According to MEAM (force field), the (110) face of Fe2CoNi in Pmmm (4.1 Å slab) has a surface energy of 2.11 J/m².

According to PBE, SbGe2 in P2 has a calculated band gap of 0.00 eV.

At the LDA level, cadmium substituting for gallium (CdGa) (site 3 of 3) in Ga3AlN3P in P3m1 (1 in every 12 substituted) (remark: doubtful: it includes the strain energy of another functional's geometry) shows a substitution energy of 1.24 eV.

At the PBEsol level, the (100) face of tetragonal hafnium oxide (5.4 Å slab) shows a mean distance to the nearest neighbour of 2.064 Å, a distance between the film's outermost nuclei of 3.693 Å and a shortest distance between two atoms of 2.026 Å.

According to r²SCAN, a neutral chromium antisite on the molybdenum site (CrMo) in MoCr2Si6 in C222 (36-atom supercell, referenced to the pure elements) (remark: doubtful: it includes the strain energy of another functional's geometry) has a defect formation energy of 0.64 eV.

At the r²SCAN level, Al3InSb3N in R3m shows an energy of formation of -0.18 eV per atom.

According to PBE, ordered W0.5Mo0.5Se1.5Te0.5 in P2/m has a hole mass (harmonic mean over directions) of 1.089 m_e.

At the r²SCAN level, a neutral Si vacancy (site 3 of 5) in Ge7Si5 in R3 (24-atom cell) shows a mean outward shift of the defect site's first shell of neighbours of -0.247 Å and a largest shift of a host atom of 0.281 Å.

According to HSE06@PBE, a sheet of α-gallium telluride (2L) has an ionization potential of 5.13 eV. Experimentally, GaTe (C2/m) has an ionisation energy of 4.95 eV.

According to PBE, the (110) face of Ti3Co2NiSi3 in Amm2 (6.9 Å slab) has a work function of 4.20 eV.

According to HSE06, AlB3SbAs3 in R3m has a calculated band gap of 0.72 eV.

According to MACE-MPA-0 (machine-learned potential), hexagonal lithium peroxide in P63/mmc has a volume of 8.7 Å³ per atom. Measurements on it find a volume of 8.37 Å³/atom (diffraction).

According to PBEsol, a neutral oxygen-site vacancy (VO) (next to 1 Cu and 3 Ga) in ordered CuIn0.5Ga0.5O2 in P-3m1 (periodic cell with 32 atoms) has a mean outward shift of the defect site's first shell of neighbours of -0.085 Å and a largest shift of a host atom of 0.497 Å.

According to PBE, the (11-20) face of Nb2CN in P3m1 (4.9 Å slab) has a density of states within about 0.2 eV of the Fermi level of 0.372 states/eV per atom.

At the PBEsol level, the (11-20) face of TaNbC in P3m1 (6.2 Å slab) shows a work function of 3.56 eV.

At the LDA level, ZrTiSi4 in Pmmn shows a lattice constant a of 3.566 Å, a lattice constant b of 3.585 Å, a lattice constant c of 13.92 Å, a density of 4.692 g/cm³, a mean distance to the nearest neighbour of 2.508 Å and a shortest distance between two atoms of 2.379 Å.

At the PBE level, silicon substituting for aluminum (SiAl) (site 3 of 3) in ordered In0.2Ga0.2Al0.6As in R3m (1 in every 12 substituted) shows a lattice constant a of 4.128 Å, a lattice constant c of 50.31 Å, a mean distance from the doped site to its 4 nearest neighbours of 2.475 Å and a change in volume per atom of 0.269 %.

At the r²SCAN+D3(BJ) level, Ga6TeSe5 in Cm shows a volume of 25.5 Å³ per atom.

At the r²SCAN level, the (001) face of MgO (magnesium oxide) (12.7 Å slab) shows an ionization potential of 5.50 eV. In the lab, MgO (Fm-3m) shows an ionisation energy of 6.7 eV (MIES).

At the LDA level, a sheet of 3R-tungsten disulfide (1-layer) shows an electron affinity of 3.95 eV.

According to PBEsol, the (010) face of Sc4AlInN6 in C2/m (9.4 Å slab) has a surface energy of 2.66 J/m².

At the PBE level, the (010) face of TaNb2CN2 in Imm2 (6.6 Å slab) shows a work function of 2.82 eV.

At the HSE06@PBE level, SrZrO3 (strontium zirconate) in Imma shows a calculated widest gap near the Fermi level of 5.439 eV and a calculated gap between filled and empty levels of 5.439 eV.

At the optB88-vdW level, In4Ga2TeSe5 in Cm shows a volume of 30.6 Å³ per atom.

According to PBEsol, the (11-20) face of AgInSTe in R3m (4.0 Å slab) has a mean distance to the nearest neighbour of 2.414 Å, a distance between the film's outermost nuclei of 3.840 Å and a shortest distance between two atoms of 2.311 Å.

At the PBEsol level, antimony substituting for iridium (SbIr) in IrO2 (iridium oxide) in P42/mnm (Sb doping level: 25%) shows a lattice constant a of 4.549 Å, a lattice constant c of 3.177 Å, a mean distance from the doped site to its 6 nearest neighbours of 2.017 Å and a change in volume per atom of 3.809 %.

According to rigid-ion Morse (force field), TiZr2SiO8 in C2/m has a volume of 11.1 Å³ per atom.

At the PBEsol level, a neutral arsenic antisite on the antimony site (AsSb) (next to 2 Al and 2 B) in BAlSbAs in P1 (periodic cell with 48 atoms) shows a mean outward shift of the defect site's first shell of neighbours of -0.147 Å and a largest shift of a host atom of 0.172 Å.

At the RPBE level, the (001) face of ordered Hf0.5Zr0.5O2 in P21/m (14.3 Å slab) (remark: doubtful: the cells may differ in a second way, such as a distortion that only some of them made, so their differences needn't come from the stated change) shows a calculated band gap of 3.78 eV.

According to PBEsol, a neutral oxygen-site vacancy (VO) (3-fold site) in Zr3GeO8 in I-42m (24-atom supercell, referenced to the pure elements) (remark: doubtful: it includes the strain energy of another functional's geometry) has a defect formation energy of 6.24 eV.

At the PBEsol level, a neutral Zn vacancy in BaZnAsF in P4/nmm (32-atom cell, from the pure elements) (remark: doubtful) shows a defect formation energy of 1.73 eV.

According to r²SCAN+D3(BJ), GaAlNAs in R3m has a density of states within about 0.2 eV of the Fermi level of 0.125 states/eV per atom.